{"formula": "barium gallium telluride (BaGa2Te4)", "sg": "I-4", "xc": "HSE06 hybrid DFT", "calculated least direct gap [eV]": 2.38}
{"formula": "FeTe3I2", "sg": "Cmcm", "xc": "r2SCAN meta-GGA", "remark": "the magnetic order is undecided", "net moment [μB per atom]": 0.00}
{"formula": "rubidium lithium tantalum oxide (Rb2LiTaO4)", "sg": "Cmc21", "xc": "HSE06 hybrid DFT", "calculated band gap [eV]": 5.46}
{"formula": "Be2GaPTe2", "sg": "Imm2", "case": "no spin", "xc": "r2SCAN meta-GGA", "energy of formation [eV per atom]": -0.47}
{"formula": "Sr3AsN", "sg": "Pnma", "xc": "GGA-PBE", "energy of formation [eV per atom]": -0.90}
{"formula": "strontium hafnium oxide (SrHfO3)", "sg": "Pnma", "xc": "DD-r2SCANH with spin-orbit coupling", "excess of the least direct gap over the band gap by DD-r2SCANH [eV]": 0.00}
{"formula": "lithium osmium oxide (LiOsO3)", "sg": "R32", "xc": "r2SCAN with spin-orbit coupling, self-consistent", "self-consistent anisotropy constant K in r2SCAN [MJ/m³]": -18.34, "self-consistent anisotropy energy per magnetic atom in r2SCAN [meV]": -6.057}
{"formula": "lithium barium tin sulfide (Li2BaSnS4)", "sg": "I-42m", "experimental value": "band gap = 3.07 eV (tetragonal)", "xc": "TASK", "calculated band gap [eV]": 3.55}
{"formula": "CuBe2AlSe4", "sg": "I-42m", "xc": "HSE06 hybrid DFT", "calculated band gap [eV]": 3.03}
{"formula": "SiH2S", "sg": "C2/m", "xc": "r2SCAN+D4", "calculated band gap [eV]": 3.78}
{"formula": "GePN3", "sg": "P21", "xc": "r2SCAN+rVV10", "energy of formation [eV per atom]": -0.33}
{"formula": "NaVO2F2", "sg": "P21", "experimental value": "volume = 12.96 Å³/atom (diffraction)", "xc": "GGA-PBE", "volume [Å³ per atom]": 13.5}
{"formula": "RhPt2Al2 intermetallic", "sg": "P4/mmm", "xc": "r2SCAN meta-GGA", "net moment [μB per atom]": 0.00}
{"formula": "PO2Br", "sg": "P41", "xc": "r2SCAN+rVV10", "volume [Å³ per atom]": 17.9}
{"formula": "K3I3F10", "sg": "Cmmm", "xc": "GGA-PBE", "volume [Å³ per atom]": 29.3}
{"formula": "vanadium oxide (V2O3)", "sg": "I41/amd", "experimental value": "V2O3 (R-3c): density = 4.87 g/cm³ (293 K), cohesive energy = 6.2 eV per atom (heat of atomization of crystalline solid)", "xc": "GGA-PBE", "density [g/cm³]": 1.23, "cohesive energy [eV/atom]": 5.81}
{"formula": "Sn", "sg": "P6122", "experimental value": "Sn (I41/amd): cohesive energy = 301.2 kJ/mol, or 3.122 eV per atom (enthalpy of atomisation); Sn (white, tetragonal, I41/amd): density = 7.31 g/cm³ (298 K)", "xc": "GGA-PBE", "density [g/cm³]": 4.98, "cohesive energy [eV/atom]": 3.14}
{"formula": "yttrium hafnium oxide (Y4Hf3O12)", "sg": "P-1", "xc": "r2SCAN meta-GGA", "calculated least direct gap [eV]": 5.20}
{"formula": "niobium sulfide (NbS2)", "sg": "R3m", "experimental value": "NbS2 (phase not stated): formation enthalpy = -356 kJ/mol (298.15 K)", "xc": "GGA-PBE", "energy of formation [eV per atom]": -1.06}
{"formula": "lead mercury fluoride (PbHgF4)", "sg": "I41/amd", "xc": "optB86b-vdW", "density [g/cm³]": 8.44, "energy above competing phases [meV/atom]": -3}
{"formula": "LiNbO3-type FeGaO3", "sg": "R3c", "xc": "r2SCAN meta-GGA", "energy of formation [eV per atom]": -1.85}
{"formula": "thallium bromide (TlBr)", "sg": "F-43m", "experimental value": "TlBr (Pm-3m): formation enthalpy = -172.7 kJ/mol, or -0.895 eV/atom (298 K)", "xc": "GGA-PBE", "energy of formation [eV per atom]": -0.81}
{"formula": "CdPbPo2", "sg": "P3m1", "xc": "r2SCAN+rVV10", "volume [Å³ per atom]": 37.7}
{"formula": "barium iron nickel arsenide (BaFeNiAs2)", "sg": "P4/nmm", "xc": "GGA-PBE", "energy of formation [eV per atom]": -0.61}